Simulation summary

Compound & Symmetry & System & Method & Remark & Result & experimental value \\
\hline
La3AsS3 & P2_1/m, #11 & - & SOGGA & without LO-TO splitting & highest-frequency Γ mode without LO–TO splitting 318 cm^-1 & - \\
Ta2MoWCo8 & P-4m2, #115 & - & r2SCAN meta-GGA & - & 589 nm refractive index 2.587; 193 nm refractive index 1.318 & - \\
BaCaAl4Se4Te4 & C222, #21 & - & vdW-DF-C09 & - & V/N 30 Å^3/atom & - \\
BaZn2Bi2 & P-3m1, #164 & - & BEEF-vdW & - & electronic density of states near the Fermi level (within about 0.2 eV) 0.122 states/eV per atom & - \\
VCrCo6 & P-6m2, #187 & - & HISS & - & theoretical bandgap 0.0 eV & - \\
CrPt6Al & P4/mmm, #123 & - & OFR2 & - & electronic density of states near the Fermi level (within about 0.2 eV) 1.057 states/eV per atom; spin polarisation near the Fermi level 43.23 %; largest local magnetic moment (spin contribution) 2.852 Bohr magnetons & - \\
CsNaTlBi & R3m, #160 & - & DFT (PBEsol) & - & V/N 40 Å^3/atom & - \\
TiTa3Co8 & P3m1, #156 & - & DFT (PBEsol) & - & V/N 12 Å^3/atom & - \\
Mo3Al2C & P4132 & +0.8% uniaxial strain along [111] & SG4 & - & electronic density of states near the Fermi level (within about 0.4 eV) 0.675 states/eV per atom & - \\
CsHgBr3 & Pm-3m, #221 & - & r2SCAN meta-GGA & - & V/N 35 Å^3/atom & volume 38.42 Å³/atom (diffraction) \\
CrNi6Sb & P4/mmm, #123 & [110] axis strained uniaxially by -1.6% & MACE-MPA-0 (machine-learned potential) & - & E_strained − E_unstrained 2.192 meV atom⁻¹; uniaxial stress σ (positive in tension) -3.731 GPa & - \\
ZnS & P3m1, #156 & biaxially strained by -2% in the (10-10) plane & r2SCAN meta-GGA & - & V/N 19 Å^3/atom & unstrained ZnS (10-layer polytype, P63mc): volume 19.76 Å³/atom (diffraction) \\